First-principles data

ordered In0.2Sc0.2Ga0.2Al0.4N (space group Cm) by PET-MAD-S 1.6 (machine-learned potential) → cell volume per atom 12.3 Å3/atom
Pd5Al7 (space group I4mm) by HSE06 → cell volume per atom 16.5 Å3/atom
TaTi2SiC4 (space group P3m1) by AM05 → cell volume per atom 12.5 Å3/atom
SrPtSb2 (space group Cmmm) by optB88-vdW → cell volume per atom 27.8 Å3/atom
Pd4PtAg4 (space group I4/mmm), -2% uniaxial strain along [001] by HSE06 → cell volume per atom 16.0 Å3/atom
CsGaSbH (space group P3m1) by LAK → cell volume per atom 30.2 Å3/atom
ordered Ta0.5Nb0.5Al3 (space group P4/mmm) by r²SCAN → cell volume per atom 16.6 Å3/atom
Pd3Pt5In4 (space group P-1) by SevenNet-0 (machine-learned potential) → cell volume per atom 17.2 Å3/atom
Zn4GaSn (space group Pmmm) by SG4 → cell volume per atom 16.9 Å3/atom
Zr3CN (space group R32) by r²SCAN → cell volume per atom 15.0 Å3/atom
A15 V3Sb (space group Pm-3n) by rSCAN → cell volume per atom 14.7 Å3/atom; vs observed: volume = 14.71 Å³/atom (diffraction)
ordered Ga0.4Al0.6P0.6As0.4 (space group R3m), -1% biaxial strain in the (0001) plane by MACE-MPA-0 (machine-learned potential) → cell volume per atom 21.5 Å3/atom
SnPt2S2TeSe3 (space group Cm) by rVV10 → cell volume per atom 23.2 Å3/atom
CaMgBiCl (space group R-3m) by HSE06+D3 → cell volume per atom 27.8 Å3/atom
Ir2Si3 (space group P-3m1) by PBEsol → cell volume per atom 14.4 Å3/atom
Mn2NiPt9 (space group P-3m1) by HSE06 (remark: doubtful) → cell volume per atom 14.9 Å3/atom